Formula	Symmetry	Method	Remark	Energy of formation [eV/atom]	measured
RaGaAs	P3m1	SG4	doubtful: it includes the strain energy of another functional's geometry	-0.60	-
RhGa₃	P4₂/mnm, No. 136	PBEsol	-	-0.44	formation enthalpy -179 kJ/mol (by direct synthesis calorimetry)
SnSi3Se8	C2	MACE-MPA-0 (machine-learned potential)	-	-0.40	-
Ag4TeSeS4	Cm	HSE06	doubtful: it includes the strain energy of another functional's geometry	0.06	-
La₂Ni₄Sb₂CN	C2/m, No. 12	r²SCAN	-	-0.56	-
Ta₃GaN	Cmcm, No. 63	PBEsol	-	-0.73	-
EuTiO3Cl	C2/m	r²SCAN	-	-3.14	-
Y2ZnIn	Fm-3m	WC	doubtful: it includes the strain energy of another functional's geometry	-0.46	-
Sc5GeSe5	C2/m	SG4	doubtful: it includes the strain energy of another functional's geometry	-1.58	-
ThPtIn	P-62m	PET-OMat-S (machine-learned potential)	-	-0.97	-
ordered GaP₀.₅Sb₀.₅	Pmc2₁, No. 26	BEEF-vdW	-	-0.24	-
Ba₃In₂Ge₄	C2/m, No. 12	r²SCAN+SOC	-	-0.61	-